r2SCAN shifted to the HSE06 gap gives Rb$_4$PaF$_{10}$ (C2/m, no. 12) a refractive index at 589 nm (at 22° from c) of 1.45, a refractive index at 589 nm (at 21° from a) of 1.45 and a refractive index at 589 nm (along b) of 1.55.

DFT-r2SCAN predicts that SrNiPtSi2 (I-4m2) has a plasma frequency of 5.15 eV, a rms Fermi velocity of 5.71 ×10⁵ m/s, a resistivity times mean free path of 11.0 ×10⁻¹⁶ Ω m², a lowest plasma frequency of 4.97 eV, a highest plasma frequency of 5.24 eV and a resistivity times mean free path along best axis of 9.97 ×10⁻¹⁶ Ω m².

r2SCAN+rVV10 gives Ba$_4$BiAsO (Cmcm, no. 63) an elastic constant (C11) of 74.8 GPa, an elastic constant (C12) of 23.8 GPa, an elastic constant (C13) of 24.9 GPa, an elastic constant (C22) of 63.6 GPa, an elastic constant (C23) of 20.4 GPa and an elastic constant (C33) of 74.1 GPa.

DFT-r2SCAN predicts that BaFe$_2$S$_3$ (Pm, no. 6) has an electron mass (at 11° from the normal to the bc plane) of 15 m_e, an electron mass (at 11° from c) of 24 m_e and an electron mass (along b) of 28 m_e.

DFT-HSE06 predicts that C$_{14}$H$_{10}$CdO$_6$ (P2/c, no. 13) has a computed band gap of 3.9 eV.

DFT-r2SCAN predicts that La2RhAgC (P4/mmm) has a field gradient Vzz (Ag) of -3.32 ×10²¹ V/m², a field gradient's asymmetry (Ag) of 0.00, a field gradient Vzz (C) of -3.02 ×10²¹ V/m² and a field gradient's asymmetry (C) of 0.00.

DFT-HSE06 gives Na$_3$Li$_3$V$_2$F$_{12}$ (R$\bar{3}$c, no. 167) a sizes of the largest moments within atomic spheres (V) of 1.55 μB.

r2SCAN+rVV10 gives SrLa$_4$Te$_5$ (I4/mmm, no. 139) a field gradient Vzz (Sr) of 1.37 ×10²¹ V/m², a field gradient's asymmetry (Sr) of 0.00, a quadrupole coupling size (Sr) of 10.1 MHz and a highest NQR line (Sr) of 1.68 MHz.

DFT-HSE06 predicts that Y$_2$Ru$_3$ (Cmce, no. 64) has a computed band gap of 0.0 eV.

DFT-r2SCAN gives NbV$_2$Ge$_6$ (C222, no. 21) a shear modulus of 112 GPa, a Young's modulus of 268 GPa, a Poisson ratio of 0.19, a density of 7.71 g/cm³, a hydrostatic bulk modulus of 145 GPa and a universal anisotropy index of 0.04.

r2SCAN+U predicts that Sr$_2$CrPuO$_6$ (P$\bar{1}$, no. 2) has an electron effective mass of 16.00 m_e.

DFT-HSE06 predicts that Rb2GdYO4 (P-3m1) has a computed least direct gap of 5.20 eV.

DFT-r2SCAN gives BaAu4In2 (I4/mmm) an electrons per atom (filled shells, Ba 5p) of 6.0, a band centre from the Fermi level (filled shells, Ba 5p) of -13.58 eV, an electrons per atom (filled shells, Au 5d) of 9.7, a band centre from the Fermi level (filled shells, Au 5d) of -4.62 eV, an electrons per atom (filled shells, In 5s) of 1.3 and a band centre from the Fermi level (filled shells, In 5s) of -5.92 eV.

r2SCAN+rVV10 predicts that C$_3$H$_5$KN$_4$O$_3$S (P2$_1$/c, no. 14) has a volume of 11 Å³/atom. As measured, C3H5KN4O3S (P21/c) has a volume of 11.60 Å³/atom (294 K, diffraction).

DFT-r2SCAN gives La3Zn4Al4 (Immm) a volume of 22 Å³/atom.

DFT-r2SCAN predicts that BiCrO$_4$Cl (C2/m, no. 12) has a computed least direct gap of 2.50 eV and a computed band gap with spin-orbit coupling of 2.22 eV.

DFT-r2SCAN gives Sc$_5$Rh$_6$In (Immm, no. 71) a wavelength (dip in reflectance) of 420 nm and a reflectance (dip in reflectance) of 31 %.

DFT-r2SCAN predicts that Sc$_8$As$_3$PTe$_4$ (R$\bar{3}$m, no. 166) has a mean Bader basin volume (Sc) of 11.7 Å³, a mean Bader basin volume (As) of 31.0 Å³, a mean Bader basin volume (P) of 29.5 Å³ and a mean Bader basin volume (Te) of 36.7 Å³.

DFT-r2SCAN gives Pd3AuZn4 (P4/mmm) an elastic constant (C11) of 198 GPa, an elastic constant (C12) of 122 GPa, an elastic constant (C13) of 143 GPa, an elastic constant (C33) of 163 GPa, an elastic constant (C44) of 70.2 GPa and an elastic constant (C66) of 53.9 GPa.

DFT-r2SCAN gives La$_4$Al$_{13}$ (C2/m, no. 12) a computed band gap of 0.0 eV.

r2SCAN+U gives MgCo$_2$(PO$_4$)$_2$ (P2$_1$/c, no. 14) an electron density of states mass of 20 m_e, an effective density of conduction states at 300 K of 2.3e+21 per cm³, a distance to the next conduction band of its spin of 0.00 eV, a hole mass of 35 m_e, a hole density of states mass of 22 m_e and an effective density of valence states at 300 K of 2.5e+21 per cm³.

DFT-r2SCAN predicts that Au$_2$AgAl (I4/mmm, no. 139) has a states at the Fermi level of 0.25 per eV per atom.

DFT-r2SCAN predicts that Sr$_3$IrCu (Pmmn, no. 59) has a unscreened plasma energy of free electrons of 2.42 eV, a least unscreened plasma energy over polarisations of 1.95 eV, a lowest plasmon of 6.62 eV, a sunlight absorbed by an opaque piece of 50 %, a daylight through a 10 nm film of 37 % and a width of hyperbolic range of 0.00 eV.

DFT-r2SCAN gives Er4NiGa12 (Im-3m) an electrons per atom (filled shells, Er 5d) of 2.4, a band centre from the Fermi level (filled shells, Er 5d) of -2.97 eV, an electrons per atom (filled shells, Ni 3d) of 8.9, a band centre from the Fermi level (filled shells, Ni 3d) of -2.42 eV, an electrons per atom (filled shells, Ga 4s) of 1.1 and a band centre from the Fermi level (filled shells, Ga 4s) of -6.53 eV.